With HSEsol, we obtain for tetragonal AcZnAsO (P4/nmm) a calculated lowest direct bandgap of 1.086 eV.
Calculations on a (010) slab of triclinic BaSn2Te3 (P-1) (slab thickness = 7.0 Å) with r²SCAN yield a calculated lowest direct bandgap of 0.610 eV.
With HSE06@PBE, we obtain for the (10-10) surface of ZnTe (P63mc) (11.1 Å film) a calculated lowest direct bandgap of 2.125 eV. Experimentally, bulk ZnTe (F-43m) has a band gap of 2.3 eV (bulk).
Calculations on a (001) slab of orthorhombic Sc2TiO5 (Cmcm) (slab thickness = 20.0 Å) with HSE03 yield a calculated lowest direct bandgap of 4.802 eV.
Calculations on monoclinic ZrSn2S2Se4 (C2/m) with HISS yield a calculated lowest direct bandgap of 1.769 eV.
With r2SCAN+rVV10, we obtain for a (100) slab of tetragonal SnSe (I4/m) (slab thickness = 11.4 Å) a calculated lowest direct bandgap of 1.657 eV. When bulk SnSe (orthorhombic layered Pmcn, Pnma) is measured, the smallest direct gap is 1.05 eV (300 K, polarised white-light reflection/transmission).
With HSE, we obtain for monoclinic Sc5Ga2N7 (C2/m) a calculated lowest direct bandgap of 2.271 eV.
Calculations on the (11-20) surface of MgPb2S2Se (P3m1) (6.1 Å film) with HSE03 yield a calculated lowest direct bandgap of 1.325 eV.